Calculated properties

At the PET-OMat-S (machine-learned potential) level, In2ScAl2N5 in R3m, no. 160 shows a mean atomic volume of 13.6 Å³ per atom. According to LDA, ordered Ge0.125Si0.875 in Pmm2, no. 25 (under 3 GPa pressure) has a wavenumber of the lowest-lying optical phonon at the Brillouin zone centre (negative if imaginary) of 104.0 cm-1. According to PBE, BaGeCO in P3m1 (on the lattice of PbGeCO) has a DOS within ~0.2 eV of EF of 1.001 states/eV per atom and a Fermi velocity averaged over the Fermi surface of 2.199 10⁵ m/s. At the LDA level, MgCdAlGa3O8 in R3m, no. 160 (remark: doubtful) shows a hole eff. mass (directional harmonic avg.) of 1.145 m₀. Experiment gives SnS2 (berndtite, P-3m1) a bulk modulus of 29 GPa (single crystal, linear P-V fit to 5 GPa, static compression). According to MACE-MPA-0 (machine-learned potential), tin disulfide in I-42d, no. 122 has a B0 of 11 GPa. According to revPBE, PbSi3C2Ge2 in Cmm2, no. 35 (-1% [001] uniaxial strain) has a DOS within ~0.2 eV of EF of 0.265 states/eV per atom. According to PBE0@PBE, a sheet of ordered InSe0.5S0.5 has a computed min. direct gap of 3.505 eV. According to optB88-vdW, tantalum phosphide in I41md, no. 109 has a θD from the mean sound velocity of 427.2 K. Measurements on NaTiSi2O6 (C2/c) find a volume of 10.93 Å³/atom (200 K, diffraction). At the PBE level, NaTiSi2O6 in C2/c shows a mean atomic volume of 11.2 Å³ per atom. At the PBEsol level, KGaGeO4 in P63 (on the lattice of KGaSiO4) (remark: without LO-TO splitting) shows an ω_max(Γ) of 1001 cm-1. According to MACE-MPA-0 (machine-learned potential), ordered PbS0.5Se0.5 in P4/mmm, no. 123 (+2% [001] uniaxial strain) (remark: without LO-TO splitting) has an ω_max(Γ) of 80 cm-1. At the SevenNet-l3i5 (machine-learned potential) level, HfZrSe4 in P21/m shows a B0 of 65 GPa. Measurements on CuIn5Se8 (P-42m) find a band gap of 1.32 eV (film). According to PBE0, CuIn5Se8 in P-42m, no. 111 has a computed band-gap energy of 1.76 eV. According to r2SCAN, HfZr3Ti2N6 in Amm2 (+3% biaxial strain in the (001) plane) has a mean atomic volume of 11.8 Å³ per atom. At the PBE level, a sheet of HfSeTe (in-plane strain: +2%, biaxial) shows an electron affinity of 4.69 eV. Experimentally, unstrained Ni (Fm-3m) has an ordered moment of 0.6 μB (for Ni, reduced to saturation at 0 K). At the PBE level, nickel in Fm-3m, no. 225 (under +0.75% shear between [110] and [001]) shows a DOS within ~0.2 eV of EF of 1.695 states/eV per atom, a Fermi velocity averaged over the Fermi surface of 2.755 10⁵ m/s, a spin polarization near EF of -79.52 %, a largest single-site spin moment (m_max) of 0.627 μ_B, a strain energy per atom of 0.250 meV atom⁻¹ and a shear stress of 0.988 GPa.